DFT results

HfSHBr, Ta_Hf defect in a sheet, 1/9 substitution by TASK -> net spin moment of the cell 1 μB, largest spin moment on one atom 0.698 μB
ZrTiMoCu (F-43m), Mg_Ti defect, 1/8 substitution by r²SCAN+rVV10 (remark: doubtful) -> substitution energy 1.03 eV
TiNb2Mo4Al (R-3m), neutral Al-on-Mo antisite (14-fold site), 32-atom cell, from the pure elements by PET-MAD-S 1.6 (machine-learned potential) -> formation energy -1.02 eV
In5GaAs5Sb (Cm), S_As defect (site 1 of 5), 1/15 substitution by N12 -> calculated gap between filled and empty levels 0.000 eV
YTi2Ir2 (I4/mmm) by PBEsol -> elastic constant C33 234.8 GPa, elastic constant C44 34.92 GPa, Poisson's ratio (Hill average) 0.390, longitudinal speed of sound in a polycrystal 4.548 km/s, transverse speed of sound in a polycrystal 1.931 km/s, elastic Debye temperature 244.6 K
ordered HfTa0.5Nb0.5Ge (Immm) by v2-sregTM -> calculated band gap 0.00 eV
CoGaGe, (110) thin film, around 10 Å in thickness, indices relative to the ordered structure's axes, outermost Co exchanged for Mn by LDA -> net magnetic moment 0.37 μB per atom
Sr3Cr2O8 (R-3m), neutral V_O defect (5-fold site), 26-atom supercell, referenced to the pure elements by r²SCAN -> formation energy 3.46 eV
RhNiCuZn (1 1 0) (F-43m), film 6.1 angstroms in thickness by r²SCAN+rVV10 -> density of states within about 0.2 eV of the Fermi level 0.783 states/eV per atom, spin polarisation near the Fermi level -55.62 %, largest spin moment on one atom 0.690 μB
RuPb8 (P-62m) by r²SCAN+SOC -> density of states within about 0.4 eV of the Fermi level 0.535 states/eV per atom
ScCo6Ge6 (P6/mmm) by HISS -> density of states within about 0.4 eV of the Fermi level 0.252 states/eV per atom
D03 Fe3Ga, Ge_Fe defect (next to 8 Fe), Ge doping level: 16.7% by PBEsol -> density of states within about 0.4 eV of the Fermi level 0.921 states/eV per atom, spin polarisation near the Fermi level 21.18 %, net spin moment of the cell 2.61 μB, largest spin moment on one atom 2.302 μB
CuGaTe2 (Fdd2) by r²SCAN -> hole mass (harmonic mean over directions) 0.169 m_e [measured: CuGaTe2 (I-42d): hole mass = 0.65 m_e (powder, doped, 300 K, density-of-states mass from measured Seebeck and Hall data)]
ordered Sn0.125Ge0.75Si0.125 (Cm), B_Si defect, 1/4 substitution by PBEsol -> lattice constant a 14.95 Å, lattice constant b 4.015 Å, lattice constant c 6.951 Å, mean distance from the doped site to its 4 nearest neighbours 2.202 Å, change in volume per atom -2.775 %
Ti3Ru8Al5 (I4mm), neutral V_Ru defect (site 1 of 4), periodic cell with 32 atoms by r²SCAN -> density of states within about 0.4 eV of the Fermi level 0.594 states/eV per atom
RbGaPH (P3m1) by r²SCAN+SOC -> calculated widest gap near the Fermi level 2.091 eV, calculated gap between filled and empty levels 2.091 eV